First-principles data

Q: What does GGA-PBEsol give for trigonal Ge₃Si₂C (P3m1) (+1% (10-10) biaxial strain)?
A: The mean atomic volume is 18.3 Å^3/atom.

Q: What does SG4 give for monoclinic La₂AuCu (Pm)?
A: The mean atomic volume is 25.3 Å^3/atom.

Q: What does WC give for zinc blende indium antimonide?
A: The mean atomic volume is 34.6 Å^3/atom.
In the lab, it shows a volume of 33.85 Å³/atom (diffraction).

Task: estimate the r²SCAN result for Ag5Sn (R32) (+3.6% biaxial strain in the (10-10) plane).
Answer: mean atomic volume 18.9 Å^3/atom

Q: What does MACE-MPA-0 (machine-learned potential) give for Nb4B2SnTe (P-6m2) (-1.2% uniaxial strain along [11-20])?
A: The mean atomic volume is 16.3 Å^3/atom.

Task: estimate the vdW-DF3-opt2 result for TaNi2Si3 (P-4m2).
Answer: mean atomic volume 14.4 Å^3/atom

Q: What does HSE give for tetragonal ordered Hg₀.₅Zn₀.₅Se (I-42d)?
A: The mean atomic volume is 26.1 Å^3/atom.

Q: What does GGA-PBEsol give for LiPN2 (I-42d)?
A: The mean atomic volume is 9.3 Å^3/atom.
Measurements on it find a volume of 9.31 Å³/atom (diffraction).

Q: What does N12 give for trigonal scandium oxysulfide (P-3m1) (-1.5% axial strain in the [0001] direction)?
A: The mean atomic volume is 13.0 Å^3/atom.
As measured, unstrained Sc2O2S (P63/mmc) has a volume of 13.43 Å³/atom (diffraction).

Q: What does GGA-PBEsol give for Fr2Na3ICl4 (Cm)?
A: The mean atomic volume is 32.7 Å^3/atom.

Q: What does GGA-PBEsol give for orthorhombic ordered W₀.₅Mo₀.₅C (Amm2)?
A: The mean atomic volume is 10.2 Å^3/atom.

Q: What does Stillinger-Weber (force field) give for orthorhombic HgZn₅Te₆ (C222)?
A: The mean atomic volume is 29.2 Å^3/atom.

Q: What does GGA-PBEsol give for fluorite-type CoSi2 (Fm-3m) (-1% uniaxial strain along [111])?
A: The mean atomic volume is 12.4 Å^3/atom.
Experiment gives unstrained CoSi2 (Fm-3m) a volume of 12.87 Å³/atom (diffraction).

Q: What does HSE give for tetragonal ordered Ta₁.₅Nb₀.₅Mo (P4/mmm)?
A: The mean atomic volume is 17.0 Å^3/atom.

Task: estimate the r2SCAN+rVV10 result for rhombohedral BeCd₃S₂Se₂ (R3m) (+0.5% (10-10) biaxial strain).
Answer: mean atomic volume 23.9 Å^3/atom

Q: What does GGA-PBEsol give for monoclinic Sn₃Si₅GeC₃ (Cm)?
A: The mean atomic volume is 18.1 Å^3/atom.

Task: estimate the TM result for cubic Pd₇Ni (Fm-3m) (remark: doubtful: the run may have ended in a false, metastable or unconverged electronic or spin state).
Answer: mean atomic volume 14.2 Å^3/atom

Task: estimate the optB88-vdW result for triclinic ZrAuCl₆ (P-1) (-1% (010) biaxial strain).
Answer: mean atomic volume 24.9 Å^3/atom

Task: estimate the HSEsol+SOC result for NbPt4 (I4/m).
Answer: mean atomic volume 15.1 Å^3/atom

Q: What does r2SCAN+rVV10 give for arsenopyrite-type FeAsTe?
A: The mean atomic volume is 17.7 Å^3/atom.

Task: estimate the GGA-PBEsol result for LuAu4 (I4/mmm).
Answer: mean atomic volume 19.3 Å^3/atom

Task: estimate the GGA-PBEsol result for Sc3Ru3Ge2Si (P-62m).
Answer: mean atomic volume 15.4 Å^3/atom

Task: estimate the HSE result for cubic Fr₂BaSrF₆ (Fm-3m) (+2% (111) biaxial strain).
Answer: mean atomic volume 24.7 Å^3/atom

Q: What does vdW-DF-C09 give for La2IrNi2 (Immm)?
A: The mean atomic volume is 18.9 Å^3/atom.

Q: What does HISS give for YPt2Ag3 (Imm2)?
A: The mean atomic volume is 18.6 Å^3/atom.

Task: estimate the PET-OMAD-S (machine-learned potential) result for cubic AuIn₂ (Fm-3m).
Answer: mean atomic volume 23.3 Å^3/atom
As measured, AuIn2 (Fm-3m) has a volume of 22.91 Å³/atom (diffraction).

Task: estimate the SevenNet-l3i5 (machine-learned potential) result for trigonal Ag₃ZnAl₆ (P-3m1).
Answer: mean atomic volume 16.9 Å^3/atom

Q: What does vdW-DF2 give for trigonal Ge₂As₂Te₅ (P-3m1) (-2.25% axial strain in the [11-20] direction)?
A: The mean atomic volume is 32.8 Å^3/atom.

Q: What does r²SCAN give for Al4Nb7Mo (I4/mmm)?
A: The mean atomic volume is 17.0 Å^3/atom.

Task: estimate the LAK result for tetragonal KTaN₂ (I-42d).
Answer: mean atomic volume 18.7 Å^3/atom

Task: estimate the GFN1-xTB (tight binding) result for rhombohedral ordered Sn₀.₆Ge₀.₁Si₀.₃ (R3m).
Answer: mean atomic volume 29.1 Å^3/atom

Q: What does r2SCAN+SOC give for monoclinic In₂Ga₂N₃As (Pm)?
A: The mean atomic volume is 15.9 Å^3/atom.